DFT results

We ran DFT (PBEsol) on KLiCo2O4 in R-3m and found that its calculated band gap is 0.95 eV.

We ran G0W0 with spin-orbit coupling on CsAuF<sub>3</sub> in I4/mmm, #139 and found that its calculated band gap is 1.65 eV.

We ran HSE06 hybrid DFT on RbSeO2F in P212121 and found that its calculated band gap is 5.17 eV.

We ran HSE06 hybrid DFT on sodium metaborate (NaBO<sub>2</sub>) in P2<sub>1</sub>/c, #14 and found that its calculated band gap is 6.05 eV.

We ran HSE06 hybrid DFT on ThPtGe in F-43m, #216 and found that its calculated band gap is 0.87 eV.

We ran HSE06 hybrid DFT on AlAsS<sub>4</sub> in I-4, #82 and found that its calculated band gap is 2.46 eV.

We ran r2SCAN meta-GGA on Sr<sub>6</sub>Mg<sub>2</sub>(CO<sub>4</sub>)(BO<sub>3</sub>)<sub>4</sub> in Fd-3, #203 and found that its calculated band gap is 3.83 eV.

When ScAlTa2O8 in Cm is calculated with r2SCAN meta-GGA, the calculated band gap is 4.18 eV.

We ran HSE06 hybrid DFT on BiHg2BeF7 in Pc and found that its calculated band gap is 4.07 eV.

We ran DD-RSH-CAM with spin-orbit coupling on Zn<sub>2</sub>GeSiAs<sub>4</sub> in P222<sub>1</sub>, #17 and found that its calculated band gap is 1.49 eV.

We ran HSE06 hybrid DFT on CeTiO<sub>4</sub> in I4<sub>1</sub>/amd, #141 and found that its calculated band gap is 3.38 eV.

We ran DD-r²SCANH with spin-orbit coupling on Zn2PBr in Pna21 and found that its calculated band gap is 3.40 eV.

We ran HSE06 hybrid DFT on SrCaIBr<sub>3</sub> in Pc, #7 and found that its calculated band gap is 5.18 eV.

We ran r2SCAN meta-GGA on ThSnAs in P4/nmm and found that its calculated band gap is 0.00 eV.

When Ca3C3S in Cm is calculated with r2SCAN meta-GGA, the calculated band gap is 1.13 eV.

We ran an optimally tuned hybrid with spin-orbit coupling on rhombohedral bismuth iodide and found that its calculated band gap is 2.24 eV. As measured, it has a band gap of 1.78 eV (rhombohedral, indirect).

We ran HSE06 hybrid DFT on AgBiP<sub>2</sub>S<sub>6</sub> in P2<sub>1</sub>, #4 and found that its calculated band gap is 2.34 eV. In experiments on AgBiP2S6 (P-1), the band gap is 1.7 eV (powder, 295 K, diffuse reflectance).

When Cs<sub>2</sub>RbKBr<sub>4</sub> in R-3m, #166 is calculated with G0W0 with spin-orbit coupling, the calculated band gap is 7.16 eV.

When LiNiGe<sub>2</sub> in Pbam, #55 is calculated with r2SCAN meta-GGA, the calculated band gap is 0.00 eV.

We ran HSE06 hybrid DFT on BiScO<sub>4</sub> in C2/c, #15 and found that its calculated band gap is 2.27 eV.

We ran HSE06 hybrid DFT on 3R-molybdenum diselenide and found that its calculated band gap is 1.41 eV. Measurements on MoSe2 (3-layer polytype, R3m) find an optical gap of 1.51 eV (nanostructure, 2 layers, photoluminescence).

We ran HSE06 hybrid DFT on BaPbBr<sub>3</sub>Cl in P2<sub>1</sub>/m, #11 and found that its calculated band gap is 4.25 eV.

We ran HSE06 hybrid DFT on LaAgSe<sub>2</sub> in P-42<sub>1</sub>m, #113 and found that its calculated band gap is 1.90 eV.

We ran HSE06 hybrid DFT on TlAlO2 in I-42d and found that its calculated band gap is 3.66 eV.